Computed values

We ran SevenNet-0+D3(BJ) (machine-learned potential) on O4 Si1 Sn1 (P2, #3) and found that its shear modulus (Hill average) is 13.49 GPa, its Young's modulus (Hill average) is 34.15 GPa, its highest zone-centre vibration of the computed cell is 1036 cm⁻¹, its Poisson's ratio (Hill average) is 0.266, its longitudinal speed of sound in a polycrystal is 3.273 km/s and its transverse speed of sound in a polycrystal is 1.848 km/s.
When Cd2HgTe3 (I-4m2) is calculated with DFT-PBEsol, the lattice constant a is 4.595 Å and the lattice constant c is 19.50 Å.
We ran DFT-PBE on the (10-10) surface plane of F6 Rb2 Sn1 (P-3m1, #164) (16.1 Å thick) and found that its surface energy is 0.2 J/m².
We ran DFT (LDA) on the (100) surface plane of In3 P2 Sb1 (I-4m2, #119) (8.6 Å thick) and found that its ionization energy is 4.9 eV.
When Cs5 H2 K1 Te2 (I4/mmm, #139) is calculated with PBE+D3(BJ), the transverse speed of sound in a polycrystal is 1.585 km/s and the elastic Debye temperature is 153.1 K.
We ran PBE+D3 on an atomically thin sheet of I1 P1 Zn2 (remark: doubtful) and found that its electron affinity is 2.9 eV.
When LiMg7 (P-6m2) is calculated with PBE+D3(BJ), the density of states within about 0.2 eV of the Fermi level is 0.316 states/eV per atom.
When the (110) surface of rock-salt InN (Fm-3m) (8.2 Å film) is calculated with DFT (LDA), the density of states within about 0.2 eV of the Fermi level is 0.243 states/eV per atom.
When the (110) surface plane of Ag (7.1 Å thick) is calculated with DFT (LDA) (remark: doubtful), the density of states within about 0.2 eV of the Fermi level is 0.256 states/eV per atom.
When Al1 As6 Ga3 In2 (P31m, #157) is calculated with PBE+D3(BJ), the energy of mixing from InGaAs2 and AlGaAs2 in the P3m1 structure is -4.906 meV/atom.
We ran DFT-PBE on C2 Hf1 Zr1 (R-3m, #166) and found that its lattice constant a is 3.309 Å, its lattice constant c is 16.21 Å, its density is 9.517 g/cm³, its mean distance to the nearest neighbour is 2.335 Å and its shortest distance between two atoms is 2.330 Å.
When Fe1 Mo1 Si2 (P21, #4) is calculated with DFT-PBEsol, the magnetic moment is 0.1 μB per atom.
We ran DFT-PBEsol on neutral O_i in Mo1 Se4 W1 (P-6m2, #187) (pure-element reservoirs, 24-atom supercell) (remark: doubtful: it includes the strain energy of another functional's geometry) and found that its formation energy is 0.8 eV.
We ran DFT-PBEsol on the (110) surface of Mn2NiZn (P4/mmm) (4.1 Å film) and found that its magnetic moment is 2.1 μB per atom.
When Cu1 Ga1 I4 (C2/m, #12) is calculated with DFT (LDA), the volume is 29 Å³ per atom. As measured, Cu1 Ga1 I4 (I-4) has a volume of 35.91 Å³/atom (diffraction).
When a (100) thin film of O2 V1 (≈11 Å thick, O → S substitution at the outermost O sites) is calculated with vdW-DF2, the work function is 6.0 eV.